First-principles data

| crystal | symmetry | system | method | remark | result | measured |
|---|---|---|---|---|---|---|
| WTe2 (tungsten ditelluride) | - | nanosheet | PBE | - | nearest-neighbor distance averaged over all atoms 2.736 Å; vertical distance between the top and bottom atoms 3.626 Å; a-axis lattice constant 3.548 Å; mean bond length between the W site and its 6 nearest neighbours 2.736 Å | - |
| ordered Sn0.5Ge2Si0.5N4 | Pm, #6 | - | PBEsol | doubtful | directionally averaged hole effective mass (harmonic mean) 5.221 m0 | - |
| ordered GaTe0.25Se0.5S0.25 | R3m, #160 | - | PBE+D3(BJ) | - | directionally averaged hole effective mass (harmonic mean) 0.338 m0 | - |
| hafnium titanium vanadium nitride HfTi2V2N5 | Immm, #71 | applied [100]–[001] shear of +1.5% | GFN1-xTB (tight binding) | - | E(ε) − E(0) 0.280 meV atom⁻¹; τ_shear 0.784 GPa | - |
| La2NiTi3O10 | I-4m2 | - | SevenNet-0 (machine-learned potential) | - | mean atomic volume 12 Å³ per atom | - |
| Sn2Ge2P2IBr | - | sheet, -1.5% biaxial strain in its plane | HSE06 | - | computed electronic band gap 1.2 eV | - |
| SnSi5C6 | P3m1 | +1% uniaxial strain along [0001] | PBE | - | mean atomic volume 12 Å³ per atom | - |
| βII-lithium orthovanadate | - | - | PET-OMAD-S (machine-learned potential) | - | mean atomic volume 10 Å³ per atom | volume = 10.65 Å³/atom (diffraction) |